When Kr in P63/mmc is calculated with HSE06+D3, the unit-cell parameter a is 4.284 angstrom, the unit-cell edge length c is 6.998 angstrom, the density is 2.502 g/cc, the mean nearest-neighbour distance is 4.284 angstrom, the shortest Kr nearest-neighbour distance is 4.284 angstrom and the distance from Kr to its farthest first-shell neighbor is 4.285 angstrom. Experiment gives Kr (P63/mmc) a = 4 Å (film, 26 K). Experiment gives Kr (solid, Fm-3m) a density of 3.09 g/cm³ (solid, cryogenic).
We ran BLYP on PtIrSr2Si2 in P-4m2 (under +5.4% shear between [100] and [001]) and found that its calculated energy band gap is 0.00 eV.
When SnMg2K4Si in Amm2 is calculated with GGA-PBEsol, the V/N is 35.8 Å³/atom.
We ran HSE on SnFe2 in P-3m1 and found that its calculated energy band gap is 0.00 eV.
When C3H6N8 in P-1 (under an applied pressure of 3 GPa) is calculated with HSE06+D3(BJ), the V/N is 7.6 Å³/atom. Experimentally, C3H6N8 (P-1) at ambient pressure has a volume of 8.57 Å³/atom (150 K, diffraction).
When AlFe2Mn in F-43m is calculated with GGA-PBEsol (remark: not the ground state), the calculated energy band gap is 0.00 eV.
We ran GGA-PBEsol on Sr2SiGeH12 in R-3m ((0001)-plane biaxial strain: -1.2%) and found that its electron effective mass is 0.29 m₀.
When Nb2V3Mo in R-3m (-2% biaxial strain in the (0001) plane) is calculated with GGA-PBEsol (remark: doubtful: the average over energy may be far from the value at the Fermi level itself, and can even change the other way), the DOS near E_F (about ±0.2 eV) is 0.740 states/eV per atom.
We ran GGA-PBEsol on Zn8PbHgSe6Te4 in C2 (remark: doubtful) and found that its harmonic average of the effective mass of holes over crystal directions is 1.462 m₀.
When NiCs2BrCl5 in I4mm ((001)-plane biaxial strain: +2.4%) is calculated with HSE (remark: doubtful), the harmonic average of the effective mass of holes over crystal directions is 1.941 m₀.
We ran DFT-LDA on Cu2CeSi2 in I4/mmm and found that its DOS near E_F (about ±0.2 eV) is 1.302 states/eV per atom.
We ran r²SCAN on half-Heusler ScNiSb in F-43m and found that its Poisson's ratio (Hill) is 0.232, its longitudinal wave velocity of the polycrystalline aggregate is 5.623 km s⁻¹, its isotropic aggregate V_S is 3.323 km s⁻¹ and its Θ_D (elastic) is 412.3 K.